Simulation summary

Within HSE06@PBE, ordered MoS1.25Se0.75 [#8] (-3.6% biaxial strain in the (100) plane, other dimensions held) is found to have a computed direct band gap of 1.567 eV.
Within rev-vdW-DF2, Se4TaW [#187] (+1% biaxial strain in the (0001) plane) is found to have a mean atomic volume of 21.7 Å3/atom.
O6Sb2W [#41] (-3% biaxial strain in the (001) plane, other dimensions held) was studied in LDA, where its mean in-plane stress σ∥ (positive = tensile) equals -8.774 GPa.
Within PBEsol, GaAlO3 [Cm] (+0.8% uniaxial strain along [001]) is found to have a lattice constant a of 12.01 Å, a cell parameter along the b axis of 2.981 Å, a unit-cell edge length c of 5.766 Å, a ρ of 4.798 g/cm^3, an average nearest-neighbor distance ⟨dNN⟩ of 1.829 Å and a distance from gallium to the closest atom in its first coordination shell of 1.823 Å.
AlRu8W3 [#160] (on the lattice of Nb3Ru8Al) was studied in revPBE, where its electronic density of states near the Fermi level (within about 0.4 eV) equals 1.199 states/eV per atom.
CdKSb [#129] (+1.5% uniaxial strain along [110]) was studied in r²SCAN, where its mean atomic volume equals 32.4 Å3/atom.
cubic Br3CsPb (-0.75% biaxial strain in the (001) plane) was studied in GW (G₀W₀@PBE), where its computed direct band gap equals 2.050 eV.
TaW4 [#12] was studied in PBE, where its electronic density of states near the Fermi level (within about 0.2 eV) equals 0.377 states/eV per atom.
ZrSi2N4 [R3m] (+1.2% biaxial strain in the (0001) plane) was studied in PET-OMat-S (machine-learned potential), where its mean atomic volume equals 10.8 Å3/atom.
Within GFN1-xTB (tight binding), As3BiGa4 [#25] (+0.75% biaxial strain in the (001) plane) is found to have a ΔE vs. the undeformed cell of 0.620 meV per atom and a mean in-plane stress σ∥ (positive = tensile) of 0.495 GPa.
Within PBE, GeSi2O6 [C2] is found to have a mean atomic volume of 13.2 Å3/atom.
ErSc [#187] was studied in PET-OMat-S (machine-learned potential) (remark: without LO-TO splitting), where its ω_max(Γ) equals 170 cm⁻¹.
Experiment gives InAs (sphalerite, F-43m) a density of 5.66 g/cm³. InAs [Cmcm] was studied in PBEsol, where its ρ equals 6.785 g/cm^3, its average nearest-neighbor distance ⟨dNN⟩ equals 2.699 Å, its lattice constant a equals 5.666 Å, its cell parameter along the b axis equals 5.667 Å, its unit-cell edge length c equals 17.35 Å and its minimum pair distance r_min around In sites equals 2.766 Å.
CaO2Zn [#156] was studied in MACE-MPA-0 (machine-learned potential), where its bulk modulus B equals 90 GPa.
Within SevenNet-l3i5 (machine-learned potential), paraelectric LiO3Ta (-0.75% uniaxial strain along [1-100]) is found to have a ΔE vs. the undeformed cell of 0.418 meV per atom and a uniaxial stress σ (positive in tension) of -1.624 GPa.
When unstrained GdAlO3 (Pnma) is measured, the volume is 10.38 Å³/atom (295 K, diffraction). Within MACE-MPA-0+D3(BJ) (machine-learned potential), GdAlO3 [R-3c] (+1% uniaxial strain along [1-100]) is found to have a mean atomic volume of 10.3 Å3/atom.
Within PBE, ordered AlAs0.5P0.5 [#115] (on the lattice of Ga2AsP) is found to have an average nearest-neighbor distance ⟨dNN⟩ of 2.421 Å and a mean Al-site bond distance (CN = 4) of 2.436 Å.
Ti2CN [P4/mmm] (+1.6% uniaxial strain along [100]) was studied in PBE, where its mean atomic volume equals 10.0 Å3/atom.
Ba2Ga2HgO6 [#166] was studied in r²SCAN (remark: doubtful: it includes the strain energy of another functional's geometry), where its ΔHf equals -1.90 eV per atom.
Within r²SCAN, CoMnNiPt [#47] (+4.5% biaxial strain in the (001) plane, other dimensions held) is found to have an electronic density of states near the Fermi level (within about 0.2 eV) of 0.530 states/eV per atom, an average Fermi velocity of 4.864 10⁵ m/s, an electron spin polarization in an energy window around EF of -40.62 % and a highest spin moment of any atom of 3.930 Bohr magnetons.
When LiBiO3 (Pccn) is measured, the optical gap is 1.8 eV (diffuse reflectance). LiBiO3 [R-3] was studied in GW (G₀W₀@PBE), where its computed energy band gap equals 2.21 eV.
Within PBEsol, ordered PbS0.5Se0.5 [#123] is found to have a structural energy difference relative to the Pmm2 form of 0.00 meV per atom.
Within PBE, ordered Sn0.5Ge0.5 [#8] (+1% biaxial strain in the (001) plane) is found to have an electronic density of states near the Fermi level (within about 0.2 eV) of 0.444 states/eV per atom, a ΔE vs. the undeformed cell of 1.410 meV per atom and a mean in-plane stress σ∥ (positive = tensile) of 0.963 GPa.
CdInO4Sc [#160] (-1.5% uniaxial strain along [0001]) was studied in RPBE, where its conduction-band effective mass equals 0.25 mₑ.
Co4Ni5V [#123] was studied in PBEsol, where its ρ equals 8.950 g/cm^3, its average nearest-neighbor distance ⟨dNN⟩ equals 2.416 Å, its lattice constant a equals 2.943 Å, its unit-cell edge length c equals 12.43 Å and its mean radius of the first coordination shell around the nickel site equals 2.509 Å.
Within PBE, AlAsInP [#156] is found to have a lattice constant a of 4.108 Å, a unit-cell edge length c of 6.807 Å, a ρ of 4.134 g/cm^3, an average nearest-neighbor distance ⟨dNN⟩ of 2.500 Å, a distance from aluminum to the closest atom in its first coordination shell of 2.470 Å and a longest Al–neighbour distance in the first coordination sphere of 2.477 Å.
Within PBEsol, KLaZrNbO6 [F-43m] (at 5 GPa) is found to have a mean atomic volume of 13.1 Å3/atom.
ordered Sn0.4Si0.1Ge0.5 [#44] (+3% biaxial strain in the (001) plane) was studied in PBE, where its mean atomic volume equals 29.3 Å3/atom.
Mo3ReS4Se4 [#156] (-0.75% biaxial strain in the (0001) plane) was studied in r2SCAN+rVV10, where its net magnetization equals 0.07 μB per atom.
When MgGeO3 (R-3) is measured, the longitudinal speed of sound is 7.97 km/s (ilmenite structure, polycrystal) and the transverse speed of sound is 4.21 km/s (ilmenite structure, polycrystal). ilmenite-type MgGeO3 [R-3] was studied in PBEsol, where its single-crystal elastic constant C33 equals 288.0 GPa, its single-crystal elastic constant C44 equals 84.34 GPa, its polycrystalline Poisson's ratio ν (Hill average) equals 0.263, its longitudinal wave velocity of the polycrystalline aggregate equals 7.907 km s⁻¹, its vt (polycrystal) equals 4.481 km s⁻¹ and its elastic Debye temperature θD equals 693.5 K.
An ultrathin sheet of GeS (-2% biaxial strain in its plane) was studied in HSE06@PBE, where its computed direct band gap equals 2.437 eV.
Experimentally, MoPt2 (Immm) has a = 2.748, b = 3.915, c = 8.238 Å (diffraction, on the paper's own axes). MoPt2 [#71] was studied in PBEsol, where its lattice constant a equals 2.745 Å, its cell parameter along the b axis equals 3.932 Å, its unit-cell edge length c equals 8.262 Å, its ρ equals 18.11 g/cm^3, its average nearest-neighbor distance ⟨dNN⟩ equals 2.715 Å and its distance from molybdenum to the closest atom in its first coordination shell equals 2.745 Å.